Task: estimate the PET-MAD-S 1.6 (machine-learned potential) result for monoclinic HfZrSiGe [Pm] (+2% (001) biaxial strain).
Answer: volume 18.3 Å³ per atom

Q: What does PBEsol give for orthorhombic GeSiO4 [Cmmm] (under uniaxial strain of +1.2% in the [001] direction)?
A: The longest distance from Ge to its first shell of neighbours is 1.917 Å and the mean transverse strain is -0.381 %.

Task: estimate the PBEsol result for rock salt ScN [Fm-3m] (+1% (001) biaxial strain).
Answer: volume 11.3 Å³ per atom
Measurements on unstrained ScN (Fm-3m) find a volume of 11.46 Å³/atom (diffraction).

Q: What does SevenNet-l3i5 (machine-learned potential) give for Ba2ZrNbO6 [P4/mmm]?
A: The elastic constant C44 is 62.42 GPa.

Task: estimate the MEAM (force field) result for Pd5Al3 [Pbam] (-3% biaxial strain in the (010) plane).
Answer: energy relative to the unstrained cell 24.25 meV/atom and mean in-plane stress, positive in tension -9.713 GPa

Task: estimate the GW (G₀W₀@PBEsol) result for TiGeO4 [Cmmm] (on the lattice of HfGeO4).
Answer: theoretical smallest direct gap 2.299 eV

Task: estimate the HSE06@PBE result for rhombohedral Li2NbAsO6 [R3] ([0001] axis strained by +3%, remaining dimensions unchanged).
Answer: theoretical band gap 4.75 eV

Task: estimate the rev-vdW-DF2 result for trigonal ReTe2 [P-3m1].
Answer: volume 25.3 Å³ per atom

Q: What does LAK give for ilmenite CdTiO3 [R-3] (remark: doubtful)?
A: The hole mass (harmonic mean over directions) is 1.453 m_e.

Q: What does LDA give for HfTaSi4 [F222]?
A: The volume is 14.7 Å³ per atom.

Task: estimate the PET-OMAD-S (machine-learned potential) result for tetragonal In5AlN6 [P-4m2].
Answer: formation energy -0.22 eV per atom

Q: What does HSE06 give for an atomically thin sheet of GeBi2Se4 (remark: doubtful)?
A: The ionization energy is 5.99 eV.

Q: What does r2SCAN give for B2 KCl (remark: doubtful: it includes the strain energy of another functional's geometry)?
A: The energy relative to the rocksalt structure is 51.20 meV/atom.

Q: What does PBEsol give for Cs2HgBiF6 [Fm-3m]?
A: The density of states at the Fermi level is 0.345 states/eV per atom.

Task: estimate the optB86b-vdW result for NiSb3 [Im-3] (-1.5% biaxial strain in the (110) plane).
Answer: density of states within about 0.4 eV of the Fermi level 0.518 states/eV per atom

Task: estimate the GW (G₀W₀@PBE) result for vacancy-ordered double perovskite Rb2PtCl6.
Answer: theoretical band gap 4.15 eV